Calculated properties

Compound  Space group  System  Theory  Remark  Result  experiment
titanium dioxide-II  -  As at the Ti position, 1 of 8 replaced  HSE06  -  calculated maximum gap around the Fermi energy 3.344 eV; calculated energy of the lowest unoccupied state relative to the highest occupied state 0.000 eV  TiO2 (Pbcn): band gap 3.18 eV (powder, nanostructure, valence-loss EELS and UV-VIS diffuse reflectance)
Mg3RhPt2  P-3m1  -  BLYP  -  D(E) averaged from about 0.4 eV below to about 0.4 eV above E_F 0.235 states/eV per atom  -
CaHg2  P6/mmm  (11-20) surface, 7.3 Å film  PBEsol  -  γ_surf 0.84 J/m^2  -
Ca2SnO4  Imma  Pb substituting for Sn, 1 in 4  WC  doubtful: it includes the strain energy of another functional's geometry  substitution energy E_sub 2.41 eV  -
ZnCa3Sr  Cm  neutral Zn-on-Sr antisite (12-fold site), 30-atom host supercell  PBEsol  -  D(E) averaged from about 0.4 eV below to about 0.4 eV above E_F 1.112 states/eV per atom  -
Ni7Ti5  P-3m1  -  r2SCAN  -  a-axis length 4.783 angstrom; lattice constant c 7.726 angstrom  -
K2NiF4-type calcium orthogermanate  -  -  r2SCAN  -  average volume per atom 11.7 A^3/atom  Ca2GeO4 (Pnma): volume 14.46 Å³/atom (295 K, diffraction)
BiSbTe2Se  -  neutral Se-on-Te antisite (site 1 of 4) in a sheet, 20-atom host supercell  r2SCAN  -  calculated maximum gap around the Fermi energy 0.976 eV; calculated energy of the lowest unoccupied state relative to the highest occupied state 0.976 eV  -